DFT results

* NaCdPO₄ (Pnma): r²SCAN volume 12.7 Å³/atom; vs measured: NaCdPO4 (Pna21): volume 12.71 Å³/atom (diffraction)
* LaAuS₂ (Pnnm): r2SCAN+rVV10 volume 25.2 Å³/atom
* Cr₂TeO₆ (P4₂/mnm): r2SCAN+U volume 10.4 Å³/atom; vs measured: volume 10.35 Å³/atom (diffraction)
* LaPd₂Ge (Pnma): r²SCAN volume 19.9 Å³/atom
* InVO(PO₄) (P1̄): r2SCAN+U volume 11.7 Å³/atom
* Cr2TiO5 (Cmcm): r2SCAN+U volume 11.1 Å³/atom
* Rh2O3(III)-type In₂O₃: r²SCAN volume 12.5 Å³/atom; vs measured: In2O3 (R-3c): volume 12.61 Å³/atom (diffraction)
* CrI3 (R-3): r2SCAN+U+rVV10 volume 34.4 Å³/atom
* BiAsTeSe₂ (R3m): r2SCAN+rVV10 volume 27.8 Å³/atom
* BiSbTe (Pnma): r2SCAN+rVV10 volume 33.1 Å³/atom
* AgAlSiS₄ (I4̄): r²SCAN volume 22.1 Å³/atom
* NpTe₃ (Cmcm): r2SCAN+rVV10 volume 30.9 Å³/atom
* A-site-ordered perovskite PrCu₃Fe₄O₁₂: r2SCAN+U volume 10.2 Å³/atom; vs measured: volume 10.15 Å³/atom (300 K, diffraction)
* RbFeMo₂O₈ (P3̄m1): r2SCAN+U volume 17.6 Å³/atom
* RbNa₂SmI₆ (R3): r2SCAN+rVV10 volume 42.0 Å³/atom
* BaLa₂PtO₅ (P4/mbm): r²SCAN volume 15.8 Å³/atom; vs measured: volume 15.73 Å³/atom (diffraction)
* BiCuP₂Se₆ (R3̄): r2SCAN+rVV10 volume 25.2 Å³/atom; vs measured: BiCuP2Se6 (P-31c): volume 24.57 Å³/atom (293 K, diffraction)
* Mg₃MnN₄ (Pmn2₁): r²SCAN volume 11.9 Å³/atom
* MgB₂C₂ (Cmce): r²SCAN volume 9.5 Å³/atom
* BiIrO4 (C2/c): r²SCAN volume 12.3 Å³/atom
* Na₄SnO₃ (Cc): r²SCAN volume 16.5 Å³/atom
* WMoSe4 (P-6m2): r2SCAN+rVV10 volume 20.7 Å³/atom
* 3R-TaS2 (R3m): r2SCAN+rVV10 volume 19.6 Å³/atom; vs measured: TaS2 (Fmm2): volume 35.06 Å³/atom (diffraction)
* orthorhombic perovskite LaTmO₃: r²SCAN volume 14.7 Å³/atom